1. Ra₂LaOsO₆(110) slab [Fm3̄m], 6.1-Å-thick slab: PBEsol+SOC (remark: not the ground state) total magnetic moment per atom 0.26 Bohr magnetons per atom
2. HfFe2Ge [Fm-3m]: MACE-MPA-0 (machine-learned potential) volume per atom 13.3 Å3/atom
3. LaYO₂Te [I4mm]: PBEsol min. optical phonon freq. at Γ (imag. as negative) 73.88 cm⁻¹
4. ordered AlP₀.₄As₀.₂Sb₀.₄ [Imm2]: PBEsol volume per atom 24.1 Å3/atom
5. ScZrNi₄Al₂ [P6̄m2], Ga_Al defect, dopant: Ga, 25%: vdW-DF-C09 D(E) averaged from about 0.4 eV below to about 0.4 eV above EF 0.647 states/eV per atom
6. ordered Hg₀.₄Zn₀.₆Se₀.₆S₀.₂Te₀.₂ [Pm]: PET-OMAD-S (machine-learned potential) K0 55 GPa
7. VCr4Al [P4/mmm], (101) surface, 5.5 Å film: PBEsol electron work function 4.12 eV
8. ordered Hf₀.₇₅Zr₀.₂₅C [Pm3̄m], neutral Va_Zr defect, 32-atom supercell, referenced to the pure elements: PBEsol (remark: doubtful: the cell's symmetry or starting geometry may have kept it from a lower structure) defect formation energy 9.29 eV
9. rhombohedral Bi2Se3 [R-3m]: HISS computed maximum gap around the Fermi energy 0.863 eV, computed HOMO-LUMO energy gap ΔEHL 0.863 eV; vs experimental value: band gap = 0.3 eV (quintuple-layer structure, ARPES)
10. K2MnGeF6 [R-3], Ag substituting for Ge, 1 in 4: PBEsol total spin magnetic moment of the cell 19 Bohr magnetons, maximum local spin moment 4.186 Bohr magnetons
11. Be₂Cd₂Zn₃S₇ [Cm], neutral Va_S defect (next to 1 Be, 1 Cd and 2 Zn), periodic cell with 42 atoms: LDA computed maximum gap around the Fermi energy 2.035 eV, computed HOMO-LUMO energy gap ΔEHL 2.035 eV
12. Ca₂LaCu₄Ga₂ [C2/m]: PBEsol (remark: without LO-TO splitting) maximum zone-center phonon frequency (no LO-TO splitting) 232 cm⁻¹
13. NaFeP(101) slab [P4/nmm], 13.1-Å-thick slab: PBEsol computed electronic band gap 0.00 eV
14. NbRh [P4/mmm], Pd_Rh defect, dopant: Pd, 25%: LDA D(E) averaged from about 0.4 eV below to about 0.4 eV above EF 0.790 states/eV per atom
15. Y2Pt6P [R-3m], (0001) surface, 5.7 Å film: r2SCAN+SOC computed electronic band gap 0.00 eV
16. IrNi₄ [I4/m]: LDA (remark: doubtful: the smearing may have much effect on the result) maximum local spin moment 0.000 Bohr magnetons
17. Sr₂Pd₄P₃ [I4̄m2], Cl_P defect (4-fold site), 1 out of 15: HSE12 D(E) averaged from about 0.4 eV below to about 0.4 eV above EF 0.226 states/eV per atom
18. Sc₄ZnN₃ [P6₃/mmc], Fe_Zn defect, dopant: Fe, 25%: r2SCAN+rVV10 (remark: doubtful: the run may have ended in a false, metastable or unconverged electronic or spin state) spin polarisation in the vicinity of the Fermi level -4.70 %, total spin magnetic moment of the cell 1.443 Bohr magnetons
19. GaAl₂P₂Sb(010) slab [Cm], 8.0-Å-thick slab: r2SCAN conduction band minimum below the vacuum level 4.11 eV
20. ordered CuI₀.₂₅Cl₀.₇₅ [P4̄3m]: r2SCAN formation energy per atom -0.48 eV atom⁻¹
21. Pt₃Cu₂ [P4/m]: PBEsol (remark: without LO-TO splitting) maximum zone-center phonon frequency (no LO-TO splitting) 225 cm⁻¹
22. ordered Mg₀.₂₅Cd₀.₇₅S₀.₇₅Se₀.₂₅ [Pm]: PBEsol computed maximum gap around the Fermi energy 1.197 eV, computed HOMO-LUMO energy gap ΔEHL 1.197 eV
23. YIrAl₄Si₂ [P4/mmm], Ag_Ir defect, 1 out of 4: MS-PBEl D(E) averaged from about 0.4 eV below to about 0.4 eV above EF 0.322 states/eV per atom
24. SrCuZn₃(100) slab [Cmcm], 12.0-Å-thick slab: r2SCAN+D3(BJ) E_surf 1.09 J/m²